When a Co-for-Fe substitution (next to 8 Fe) in Fe₃Ir (space group Fm3̄m) (1 in every 24 substituted) is calculated with DFT (r2SCAN), the unit cell dimension a is 5.880 Å, the average distance from the impurity site to the 8 nearest atoms is 2.538 Å and the relative change in volume per atom is -0.023 %.
When WTi₂SiC₄ (space group P3m1) is calculated with DFT (r2SCAN), the unit cell dimension a is 3.242 Å, the cell parameter along the c axis is 10.84 Å, the calculated density is 5.987 g/cm³, the average distance from each atom to its closest neighbor is 1.961 Å and the closest atom–atom distance is 1.853 Å.
When TaMoIr₂Co₄ (space group Amm2) is calculated with DFT (r2SCAN), the unit cell dimension a is 4.230 Å, the cell length b is 5.327 Å and the cell parameter along the c axis is 9.128 Å.
When a W-for-Re substitution (7-fold site) in ReI₃ (space group P2₁/m) (1 in every 6 substituted) is calculated with r²SCAN+rVV10, the unit cell dimension a is 8.827 Å, the cell length b is 11.47 Å, the cell parameter along the c axis is 9.268 Å, the average distance from the impurity site to the 7 nearest atoms is 2.716 Å and the relative change in volume per atom is 0.145 %.
When Mg₂Cd₄Se₅Te (space group P1) is calculated with DFT (r2SCAN), the unit cell dimension a is 4.354 Å, the cell length b is 7.545 Å and the cell parameter along the c axis is 11.48 Å.
We ran DFT (PBEsol) on a (112̄0) thin film of BaGeAs (slab thickness of about 9 Å) and found that its unit cell dimension a is 4.654 Å, its cell length b is 7.937 Å, its average distance from each atom to its closest neighbor is 2.784 Å and its vertical distance between the top and bottom atoms is 6.764 Å.
When a H-for-O substitution (5-fold site) in orthorhombic CaTiO₃ (1 in every 24 substituted) is calculated with DFT (r2SCAN), the unit cell dimension a is 5.453 Å, the cell length b is 7.631 Å, the cell parameter along the c axis is 5.369 Å, the average distance from the impurity site to the 2 nearest atoms is 2.047 Å and the relative change in volume per atom is 0.283 %.
We ran DFT (r2SCAN) on Rh substituting for Ru in NaSr3RuO6 (space group R-3c) (1 in 4) (remark: not the ground state; doubtful) and found that its unit cell dimension a is 9.626 Å, its cell parameter along the c axis is 11.50 Å, its average distance from the impurity site to the 6 nearest atoms is 1.982 Å and its relative change in volume per atom is -0.190 %.
We ran hybrid DFT (HSE06) on Cs₂TlCl₅ (space group I4mm) and found that its unit cell dimension a is 7.927 Å, its cell parameter along the c axis is 9.874 Å, its calculated density is 3.466 g/cm³, its average distance from each atom to its closest neighbor is 2.803 Å and its closest atom–atom distance is 2.456 Å.
We ran DFT (PBEsol) on EuIrSn₂ (space group Cmcm) and found that its unit cell dimension a is 4.352 Å, its cell length b is 10.97 Å, its cell parameter along the c axis is 7.476 Å, its calculated density is 10.83 g/cm³, its average distance from each atom to its closest neighbor is 2.810 Å and its closest atom–atom distance is 2.727 Å. In the lab, EuIrSn2 (Cmcm) shows a = 4.348, b = 11.24, c = 7.512 Å (X-ray diffraction, on the paper's own axes).
We ran DFT (r2SCAN) on Ti17AlS18 (space group R3m) and found that its unit cell dimension a is 9.795 Å and its cell parameter along the c axis is 19.32 Å.
We ran DFT (r2SCAN) on Ni₈Ge (space group I4/mmm) and found that its unit cell dimension a is 7.404 Å and its cell parameter along the c axis is 3.528 Å.